formula & symmetry & system & method & V/N [Å^3/atom] & observed \\
\hline
half-Heusler LiInSn & F$\bar{4}$3m & - & r2SCAN & 25.3 & volume = 24.80 Å³/atom (diffraction) \\
Ni2ZnGa & Pmm2 & +1.5% uniaxial strain along [001] & PBE & 12.3 & - \\